Calculated properties

## ZrMnAu2 in P4/nmm
r2SCAN meta-GGA results
crystal density: 12.25 g/cm³
energy relative to competing phases: 108 meV/atom
cohesive energy: 4.37 eV/atom
N(EF): 0.34 per eV per atom

## triclinic bismuth tantalate
r2SCAN meta-GGA results
magnetization M: 0.00 Bohr magnetons per atom

## Al3BiTe3 in Cm
r²SCAN+rVV10 results
shear modulus: 22 GPa
Young's modulus (Y): 54 GPa

## CaFe8O16Zn3 in C2, (10-1)-oriented surface
r²SCAN+U results
surface energy γ: 1.09 J m⁻²

## PbSn3Te4 in Pm-3m, (100)-oriented surface
r²SCAN+rVV10 results
surface energy γ: 0.34 J m⁻²

## K4AgCuGeF12 in I41md
r²SCAN+U results
maximum local magnetic moment: 0.81 μB
volume magnetization μ0M: 0.00 T
energy advantage of parallel spin alignment over the best alternative arrangement: -34 meV per magnetic atom

## Ni3Fe6TeO15 in R32
r²SCAN+U results
shear modulus: 85 GPa
Young's modulus (Y): 223 GPa

## PSr4Ta in P21/m
r2SCAN meta-GGA results
volume: 41.5 Å3/atom

## Cd2La in P6/mmm
r2SCAN meta-GGA results
incompressibility: 47 GPa

## FeS5Y2 in P21/c
r²SCAN+rVV10 results
formation energy: -1.65 eV/atom

## Rh(CO2)(CO3) in P3
r²SCAN+rVV10 results
formation energy: -1.18 eV/atom

## double perovskite barium manganese tungstate
r2SCAN meta-GGA results
μ_0M (r2SCAN): 0.00 T

## CuNbSbSi in P2
r²SCAN+rVV10 results
computed bandgap: 0.00 eV

## As2O5Zr in P1
r²SCAN+rVV10 results
magnetization M: 0.00 Bohr magnetons per atom

## FeThN2 in P4/mmm, (102) surface
r2SCAN meta-GGA results
surface energy γ: 1.77 J m⁻²

## Ag3F6MnNO3 in P1
r2SCAN meta-GGA results
crystal density: 5.22 g/cm³
energy relative to competing phases: 1 meV/atom
cohesive energy: 3.59 eV/atom

## AgGaNb2S5 in Pmn21
r²SCAN+rVV10 results
volume: 18.9 Å3/atom

## AgCoGe in Pnma
r2SCAN meta-GGA results
remark: the magnetic order is undecided
magnetization M: 0.00 Bohr magnetons per atom

## NiAuB in Cmcm
r2SCAN meta-GGA results
volume: 11.1 Å3/atom

## Pt2Se in P-1, spin polarization neglected
r²SCAN+rVV10 results
formation energy: -0.26 eV/atom

## thorium sesquiselenide in Pnma
r2SCAN meta-GGA results
volume: 26.8 Å3/atom

## PbSnTe2 in Fd-3m
r²SCAN+rVV10 results
formation energy: -0.38 eV/atom

## metaboric acid in P212121, (010)-oriented surface
r²SCAN+rVV10 results
surface energy γ: 0.50 J m⁻²

## barium disilicide in Pbcm
LAK results
formation energy: -0.33 eV/atom
expt.: BaSi2 (Pnma): formation enthalpy -140 kJ/mol, or -0.484 eV/atom (powder, Knudsen effusion vapour pressures)

## ZnS2 in P63/mmc, (0001) surface
r²SCAN+rVV10 results
surface energy γ: 0.20 J m⁻²

## Sc2Si in I4/mmm
r2SCAN meta-GGA results
maximum local magnetic moment: 0.17 μB
volume magnetization μ0M: 0.11 T
abs((N_↑ − N_↓)/(N_↑ + N_↓)) at EF: 34 %
energy advantage of parallel spin alignment over the best alternative arrangement: 4 meV per magnetic atom

## Fe13Si2 in P-1
r2SCAN meta-GGA results
shear modulus: 75 GPa
Young's modulus (Y): 195 GPa

## MgMnNi4 in F-43m
r2SCAN meta-GGA results
maximum local magnetic moment: 4.01 μB
volume magnetization μ0M: 0.95 T
abs((N_↑ − N_↓)/(N_↑ + N_↓)) at EF: 56 %
energy advantage of parallel spin alignment over the best alternative arrangement: 32 meV per magnetic atom

## AlFeGaN4Sc in Cm
r2SCAN meta-GGA results
volume: 11.2 Å3/atom

## N2TiV in P63/mmc
r2SCAN meta-GGA results
formation energy: -1.60 eV/atom

## AsCuFeO5 in Pnnm
r2SCAN meta-GGA results
shear modulus: 36 GPa
Young's modulus (Y): 93 GPa

## BRe3 in R-3c, (0001)-oriented surface
r2SCAN meta-GGA results
WF: 5.31 eV